At the DFT-r2SCAN level, trigonal sodium barium vanadium fluoride (NaBaVF6) (P312, no. 149) (under biaxial strain of -1% in the (0001) plane) shows a net spin moment of 0.22 μB per atom. According to DFT-HSE06, monoclinic U-Ir compound UIr (P21/c, no. 14) (uniaxial strain ε = +1.5% along [010]) has a density of states N(E) averaged over approximately E_F ± 0.4 eV of 0.606 states/eV per atom, a spin polarization P close to the Fermi level of 21.67 % and a largest local magnetic moment (spin contribution) of 1.849 Bohr magnetons. In experiments on unstrained UIr (P21/c), the ordered moment is 0.6 μB (for U). At the DFT-PBEsol level, Pt7Cu (Fm-3m) (+2% uniaxial strain along [111], other dimensions held) shows a density of states N(E) averaged over approximately E_F ± 0.2 eV of 1.260 states/eV per atom, an E_strain of 7.094 meV per atom and a uniaxial stress (tension positive) of 7.532 GPa. According to SOGGA, tetragonal V-Cr compound V5Cr4 (I4/mmm, no. 139) has a calculated band-gap energy of 0.00 eV. At the DFT-HSE06 level, Lu3C2 (P-3m1) (on the lattice of Sc3C2) shows a C33 of 163.8 GPa, a C44 of 19.23 GPa, a Hill-averaged Poisson ratio of 0.317, a longitudinal sound velocity v_l (polycrystalline) of 4.011 km s⁻¹, an aggregate shear-wave velocity V_S of 2.078 km s⁻¹ and a Debye temperature from elastic constants of 270.8 K. At the DFT-r2SCAN level, orthorhombic GaIn3P3As (Amm2, no. 38) shows a volume per atom of 25.0 Å^3/atom. According to DFT (LDA), tetragonal thallium zinc tin selenide (Tl2ZnSnSe4) (I-42m, no. 121) has a volume per atom of 24.9 Å^3/atom. At the HSE06+D3(BJ) level, orthorhombic VO2 (vanadium(IV) oxide) (Fmm2, no. 42) shows a largest local magnetic moment (spin contribution) of 0.821 Bohr magnetons. According to v2-sregTM, tetragonal InZn2PN4 (I-4, no. 82) has a calculated smallest direct gap of 1.944 eV. According to PBEsol+SOC, monoclinic CMn2 (C2/m, no. 12) (UUDD spin arrangement) has a density of states N(E) averaged over approximately E_F ± 0.4 eV of 0.895 states/eV per atom, a largest local magnetic moment (spin contribution) of 1.689 Bohr magnetons, a maximum absolute site-resolved orbital moment m_orb of 0.008 Bohr magnetons and an energy relative to the solution from a ferromagnetic initial guess of 15.16 meV per Mn atom. At the PET-OMat-S (machine-learned potential) level, tetragonal U-Cd compound UCd (P4/mmm, no. 123) shows a bulk modulus K of 69 GPa. At the DFT-PBEsol level, triclinic FeAgClBr3 (P1, no. 1) shows a net spin moment of 0.00 μB per atom.